First-principles data

We ran hybrid DFT (HSE06) on Cu$_{3}$AsS$_{4}$ [P$\bar{4}$3m] and found that its optical permittivity ε$_{opt}$ is 8.76, its lowest optical phonon frequency ω$_{opt}$(Γ) is 65 cm^-1 and its highest zone-centre phonon wavenumber with the longitudinal-optical (LO) correction is 373 cm^-1.
We ran linear response in PBEsol on La$_{4}$Pb$_{2}$Cl$_{3}$ [P$\bar{3}$m1] and found that its electron-phonon mass enhancement parameter λ is 0.41.
When AgLi$_{2}$PS$_{4}$ [Pmn2$_{1}$] is calculated with DFT (r2SCAN), the bulk elastic modulus is 40 GPa.
When MgBe2Te3 [Cc] is calculated with r2SCAN+rVV10, the enthalpy of formation is -0.61 eV/atom.
We ran DFT (r2SCAN) on RbYTe$_{2}$O$_{6}$ [Pnma] and found that its mean atomic volume is 18.2 A^3/atom. As measured, RbYTe2O6 (Pnma) has a volume of 17.90 Å³/atom (298 K, diffraction).
When RhFeLaSi$_{2}$ [P4/nmm] is calculated with DFT (r2SCAN), the bulk elastic modulus is 117 GPa.
We ran hybrid DFT (HSE06) on Al$_{10}$Si$_{2}$O$_{19}$ [Pm] and found that its theoretical direct gap E$_{g}$^dir is 5.80 eV.
We ran DFT (r2SCAN) on SnIn$_{2}$Y [P4/mmm] and found that its mean interband contribution to Im ε between 800 and 2500 nm is 45.1, its mean absorption cross section per unit volume of a small sphere in water at wavelengths from 700 to 1350 nm is 3.5 μm² per μm³ and its mean absorption cross section per unit volume of a small sphere in water at wavelengths from 400 to 700 nm is 12.5 μm² per μm³.
When Ga$_{3}$In$_{2}$Y$_{3}$O$_{12}$ garnet is calculated with hybrid DFT (HSE06), the total magnetic moment per atom is 0.00 μB per atom.
When schafarzikite-type MnSb$_{2}$O$_{4}$ is calculated with Boltzmann equation in the hybrid HSE06 (remark: without scattering by spins), the ratio of κ$_{L}$ along the most conductive direction to that along the least conductive at 300 K (Boltzmann transport, HSE06) is 1.64, the lowest directional lattice thermal conductivity at 300 K from the Boltzmann transport equation with HSE06 is 1.95 W/(m K) and the orientation-averaged phonon thermal conductivity at 300 K calculated with the HSE06 hybrid functional is 2.4 W/(m K).
We ran DFT (r2SCAN) on the (114) Zn$_{3}$Ni$_{4}$Ge surface [I4/mmm] (without spin polarization) and found that its surface energy per unit area is 1.38 J/m^2.
We ran revTPSS on Co$_{5}$CuS$_{8}$ [F$\bar{4}$3m] and found that its enthalpy of formation is -0.39 eV/atom.